Computed values

(100) AgAlS2 surface [Pna21], 6.6 Å thick layer
functional: GGA-PBEsol
calculated electronic band gap: 2.0 eV
measured: bulk AgAlS2 (I-42d): band gap = 3.13 eV (single crystal, room-temperature gap)

(11-20) Rb2KRhCl6 surface [P-3m1], 10.5 Å thick layer
functional: HSE06 hybrid DFT
E_surf: 0.1 J m-2

(100) Sn3Ge2Si surface [I-4m2], slab thickness 4.3 Å, H-passivated
functional: GGA-PBEsol
ionization potential: 4.9 eV

Ca2RhPdSn4 [Amm2], neutral Rh on the Sn site (Rh_Sn) (next to 5 Ca, 2 Pd, 1 Rh and 4 Sn), 32-atom simulation cell, with respect to the elemental phases
functional: MS-PBEl
remark: doubtful: it includes the strain energy of another functional's geometry
defect formation energy: 0.9 eV

MnFe7Pt3Ni3 [P4mm]
functional: optPBE-vdW
near-Fermi-level density of states (DOS, window half-width ≈ 0.4 eV): 0.948 states/eV per atom
spin polarization around the Fermi energy: -37.99 %
largest single-site spin moment (m_max): 3.062 μ_B

(001) AuAgSn2 surface [P21/m], 21.1 Å thick layer
functional: r²SCAN+SOC
remark: doubtful: it includes the strain energy of another functional's geometry
E_surf: 0.5 J m-2

(100) La3GeN surface [P4/mbm], 7.0 Å thick layer
functional: r²SCAN+rVV10+SOC
work function: 2.6 eV

MgYHgTl [F-43m], neutral Mg monovacancy (V_Mg), 32-atom simulation cell, with respect to the elemental phases
functional: MACE-MPA-0+D3(BJ) (machine-learned potential)
defect formation energy: 1.2 eV